| Crystal | Space group | System | Theory | Remark | Result | observed |
|---|---|---|---|---|---|---|
| indium tungsten oxide (InWO₃) | Pm3̄m | +1.5% strain applied along the [001] axis | PBE+rVV10L | - | energy difference ΔE with respect to the unstrained lattice 2.538 meV/atom; uniaxial stress (tension positive) 4.305 GPa | - |
| marcasite RuP₂ | - | - | PBEsol | - | effective mass of electrons 0.67 m_0 | - |
| ordered Zr₀.₅Hf₀.₅N | P6̄m2 | - | PBE | without LO-TO splitting | highest optical phonon frequency at Γ 631 cm⁻¹ | - |
| zirconium hafnium nitride (Zr₄Hf₃N₇) | C2/m | - | PBEsol | - | cell volume per atom 11.6 Å³ per atom | - |
| yttrium titanium gallium antimonide (YTi₂Ga₂Sb) | P4mm | at a pressure of 2 GPa | r2SCAN | - | electronic DOS in a window of about ±0.2 eV centered on the Fermi energy 0.609 states/eV per atom | - |
| MgGaP₂C₂ | Pmm2 | - | LDA | - | formation energy from the elements 0.26 eV per atom | - |
| rutile TiO₂ | P4₂/mnm | - | PBEsol | - | total (electronic + ionic) dielectric constant 442.2 | static permittivity 100 (rutile, ceramic) |
| SmRuSi | P4/nmm | +2.4% biaxial strain in the (001) plane, other dimensions held | PBEsol | - | electronic DOS in a window of about ±0.2 eV centered on the Fermi energy 3.751 states/eV per atom; spin polarisation near the Fermi level 92.24 %; maximum local spin moment 5.502 Bohr magnetons; energy difference ΔE with respect to the unstrained lattice 16.08 meV/atom; mean in-plane normal stress in the tension-positive convention 5.498 GPa | - |
| Gd₂O₂Se | P3̄m1 | -1.2% strain applied along the [0001] axis | PBE | - | total magnetic moment per atom 2.80 Bohr magnetons per atom | - |
| TiSiO₄ | C2 | biaxial ε_∥ = -1%, (001) plane | HSE06+D3(BJ)-ATM | - | calculated lowest direct bandgap 5.799 eV | - |
| beta-NaFeO2-type LiInS₂ | - | - | r2SCAN | without LO-TO splitting | highest optical phonon frequency at Γ 380 cm⁻¹ | highest zone-centre phonon 400.4 cm⁻¹ (single crystal, polarized infrared reflectivity fit) |
| SiO2 | Cmcm | +1% biaxial strain in the (100) plane | non-SCC DFTB (tight binding) | - | energy difference ΔE with respect to the unstrained lattice 1.123 meV/atom; mean in-plane normal stress in the tension-positive convention 1.048 GPa | - |
| Ag-Cu compound AgCu₄ | C2/m | +2% biaxial (100) strain at constant perpendicular cell length | r2SCAN | - | mean nearest-neighbour distance 2.553 Å; distance from silver to the closest atom in its first coordination shell 2.668 Å; longest center-to-vertex distance in the Ag coordination polyhedron 2.735 Å | - |
| ordered Hf₀.₅Zr₀.₅SeTe | P3̄m1 | biaxial ε_∥ = +1.5%, (0001) plane | LDA | - | calculated band-gap energy 0.00 eV | - |
| zirconium sulfide (ZrS₂) | I4̄2d | - | PBEsol | - | incompressibility 8 GPa | ZrS2 (P-3m1): bulk modulus 32.7 GPa (powder, synchrotron XRD without pressure medium) |
| indium scandium sulfide (InScS₃) | - | freestanding sheet, at the lattice parameters of BiScS₃ | LDA | - | electron affinity 6.00 eV | - |
| lanthanum scandium ruthenium oxide (LaSc₂RuO₆) | R3 | applied [0001]–[11̄00] shear of +2.25% | PBEsol | - | total magnetic moment per atom 0.10 Bohr magnetons per atom | - |
| Ba₂Au₃Sb₃O₈ | R32 | at a pressure of 5 GPa | PW91 | - | electronic DOS in a window of about ±0.4 eV centered on the Fermi energy 0.356 states/eV per atom | - |
| manganese iridium phosphide (Mn₃IrP) | P4̄m2 | - | r2SCAN | doubtful: it includes the strain energy of another functional's geometry | formation energy from the elements 0.02 eV per atom | - |
| ordered Sn₀.₂₅Ge₀.₂₅Si₀.₅O₂ | C2 | biaxial ε_∥ = -3%, (001) plane | r2SCAN | - | cell volume per atom 14.3 Å³ per atom | - |
| ScGaN2 | C2/m | +1% biaxial strain in the (001) plane | PBE | - | longest center-to-vertex distance in the Sc coordination polyhedron 2.287 Å; strain perpendicular to the (001) plane -0.839 % | - |
| Co-Ni-Cu compound Co₂Ni₃Cu₃ | P4mm | - | PBEsol | - | calculated band-gap energy 0.00 eV | - |
| TaAs | I41md | - | PBE | - | cell volume per atom 17.8 Å³ per atom | - |
| Ta2V2GeSi7 | Imm2 | - | PET-OMat-S (machine-learned potential) | - | formation energy from the elements -0.33 eV per atom | - |